First-principles data

We ran r2SCAN meta-GGA on BaHfO6SnSr in Pmmm, No. 47 and found that its electron effective mass is 0.36 m0.

We ran r2SCAN meta-GGA on a sheet of MoO3 (-0.5% uniaxial strain in its plane, at right angles to a shortest lattice vector) and found that its valence band maximum below the vacuum level is 8.86 eV.

We ran DFT (PBE) on CeNO4 in Cmcm, No. 63 (-3% [100] uniaxial strain) and found that its maximum local spin moment is 0.540 Bohr magnetons, its strain energy is 3.498 meV/atom and its uniaxial stress σ (positive in tension) is -2.317 GPa.

When ordered In0.25Ga0.5Al0.25Sb in Pm, No. 6 is calculated with PBE+D3 (remark: doubtful: it includes the strain energy of another functional's geometry), the formation energy is -0.14 eV atom⁻¹.

Experimentally, AsGa (P63mc) has a highest zone-centre phonon of 267 cm⁻¹ (nanostructure, Raman scattering at room temperature). We ran DFT (PBEsol) on 2H-AsGa (-1.6% [1-100] uniaxial strain) (remark: without LO-TO splitting) and found that its ω_max(Γ) is 272 1/cm.

When InAl2Sb3 in P3m1 (+1.5% uniaxial strain along [1-100], other dimensions held) is calculated with DFT (PBE), the minimum optical phonon frequency ω_min at the Γ point (imaginary modes negative) is 37.04 1/cm.

When C3GeSn4 in P-4m2, No. 115 is calculated with PET-OMAD-S (machine-learned potential), the formation energy is 0.69 eV atom⁻¹.

We ran r2SCAN meta-GGA on HfIn2MgO6 in P-3m1, No. 164 (+1.5% [11-20] uniaxial strain) and found that its strain energy is 1.099 meV/atom and its uniaxial stress σ (positive in tension) is 1.845 GPa.

We ran DFT (PBE) on ordered Zn0.75Hg0.25S0.25Se0.5Te0.25 in Pm, No. 6 and found that its volumetric mass density is 5.757 g cm⁻³, its average nearest-neighbor distance is 2.500 angstrom, its lattice parameter a is 7.236 angstrom, its lattice parameter b is 4.150 angstrom, its c-axis lattice parameter is 7.266 angstrom and its angle between the a and c axes of the conventional cell is 109.2 degrees.

As measured, Fe0.5Pd0.5 (alloy, Fm-3m) has a saturation moment per atom of 1.586 μB. When FePd in R-3m, No. 166 is calculated with WC (remark: not the ground state), the magnetic moment is 0.00 μB/atom.

When ordered HfSn0.5Si0.5O4 in I-4m2, No. 119 is calculated with r2SCAN+D3(BJ)-ATM, the static relative permittivity is 37.8.

When CrSe4Tl2Zn3 in P-4m2, No. 115 is calculated with rev-vdW-DF2, the volumetric mass density is 6.834 g cm⁻³, the average nearest-neighbor distance is 2.722 angstrom, the lattice parameter a is 4.117 angstrom, the c-axis lattice parameter is 13.95 angstrom and the Zn-site bond length averaged over the 4 nearest neighbours is 2.570 angstrom.